Simulation summary

SrO2 in Pnma, +1.5% biaxial strain in the (010) plane; r²SCAN; atomic volume: 18 Å³ per atom [measured: unstrained SrO2 (I4/mmm): volume = 13.76 Å³/atom (diffraction)]
C$_{10}$H$_{2}$Cl$_{2}$O$_{2}$S$_{2}$ in C2/c, monoclinic; rVV10; atomic volume: 14 Å³ per atom
MgCdSSe in R3m, -1.5% uniaxial strain along [0001]; HSE; atomic volume: 26 Å³ per atom
KNaBeGeCl$_{6}$ in R3, rhombohedral; PET-OMat-S+D3(BJ) (machine-learned potential); atomic volume: 27 Å³ per atom
TlBi$_{2}$ in P6/mmm, hexagonal; r²SCAN; atomic volume: 32 Å³ per atom
chalcopyrite zinc tin arsenide, biaxial ε$_{∥}$ = +1.5%, (001) plane; PET-OMat-S (machine-learned potential); atomic volume: 27 Å³ per atom [measured: unstrained ZnSnAs2 (I-42d): volume = 25.04 Å³/atom (diffraction)]
Ti$_{2}$GeN in P6$_{3}$/mmc, hexagonal; r²SCAN; atomic volume: 13 Å³ per atom
LaNaSeSO$_{8}$ in P3m1, trigonal; GGA-PBEsol; atomic volume: 15 Å³ per atom